First-principles data

Crystal  Space group  Case  Theory  Remark  Result  observed
Sc(OH)2Br  P21/c  -  r²SCAN+rVV10  -  volume 14.8 Å³/atom  -
Lu3Zn2P3S2  R3m  no spin  r²SCAN+rVV10  -  volume 20.6 Å³/atom  -
quadruple perovskite CeCu3Cr4O12  -  -  r²SCAN+U  -  shear modulus 116 GPa; Young's modulus 297 GPa  -
Ba4Cu2HgZnO8  I4/mmm, no. 139  -  r2SCAN meta-GGA  -  net magnetic moment 0.00 μB/atom  -
Ba2TiVO6  P4/mmm, no. 123  -  r2SCAN meta-GGA  -  largest atomic moment 0.80 μB; magnetisation 0.09 T; size of the spin polarisation at Fermi level 100 %; lead of parallel spins over the best other order 10 meV per magnetic atom  -
LaVON2  Pma2, no. 28  -  r²SCAN+D4  -  net magnetic moment 0.00 μB/atom  -
Rb2LiAlF6  R-3m  -  r²SCAN0  -  formation energy -3.55 eV/atom  -
Li7Mo8O16  Cm, no. 8  -  r²SCAN+U  -  calculated band gap 0.74 eV  -
ZrTiAsTe  P3m1, no. 156  -  r2SCAN meta-GGA  the magnetic order is undecided  largest atomic moment 0.83 μB; magnetisation 0.17 T; size of the spin polarisation at Fermi level 33 %; lead of parallel spins over the best other order -1 meV per magnetic atom  -
TiNbMo  I4mm, no. 107  -  r2SCAN meta-GGA  -  volume 16.7 Å³/atom  -
Y3Mg2Cu3Tl  Amm2  -  r2SCAN meta-GGA  -  formation energy -0.27 eV/atom  -
FeS3  Pnnm, no. 58  -  GGA-PBE  -  volume 15.8 Å³/atom  -
SrLu2BeO5  I4/mcm  no spin  r2SCAN meta-GGA  -  formation energy -3.46 eV/atom  -
SbBO4  I41/amd, no. 141  -  GGA-PBE  -  bulk modulus 194 GPa  -
BaMn2S2  I4/mmm, no. 139  -  GGA-PBE  -  formation energy -0.89 eV/atom  -
Ho2Pd3Sb2  Pn-3m  -  r2SCAN meta-GGA  -  volume 21.2 Å³/atom  -
Al2VO4(PO4)  C2, no. 5  -  r²SCAN+U, harmonic  -  lowest optical phonon at Γ (negative if imaginary) by r2SCAN+U 37 cm⁻¹; highest phonon at Γ without the LO shift by r2SCAN+U 1183 cm⁻¹; lowest phonon among the waves that double the cell (negative if imaginary) by r2SCAN+U 20 cm⁻¹; most imaginary phonon (negative, or 0 if there is none) by r2SCAN+U 0 cm⁻¹; top of the phonon spectrum by r2SCAN+U 1237 cm⁻¹; mean phonon frequency by r2SCAN+U 501 cm⁻¹  -
CsPb2IBr4  I4/mcm  -  r²SCAN+rVV10  -  net magnetic moment 0.00 μB/atom  -
W2Ru4GaSb  P4/mmm, no. 123  along: 0 0 1  r2SCAN meta-GGA  -  ideal tensile strength along c 37.0 GPa; tensile strain at the peak stress 40 %  -
Ag2MnPdF6  P4/mmm, no. 123  -  r²SCAN+U  -  volume 14.5 Å³/atom  -
Mn2O3  Imm2  -  r²SCAN+U  -  largest atomic moment 3.41 μB; magnetisation 1.71 T; size of the spin polarisation at Fermi level 100 %; lead of parallel spins over the best other order 35 meV per magnetic atom  Mn2O3 (Pbca): ordered moment 4.2 μB (for Mn, 2 K, neutron powder diffraction)
Lu2InN3  P-3m1, no. 164  -  G0W0 from r²SCAN  -  calculated excess of the least direct gap over the band gap by G0W0, before the exciton 0.90 eV  -
Na2SiO3  Cmc21, no. 36  -  PBE0  -  formation energy -2.44 eV/atom  formation enthalpy -1554.9 kJ/mol, or -2.6859 eV/atom (298 K)
LaZn2Al2  I4/mmm, no. 139  -  r2SCAN meta-GGA  -  formation energy -0.51 eV/atom  -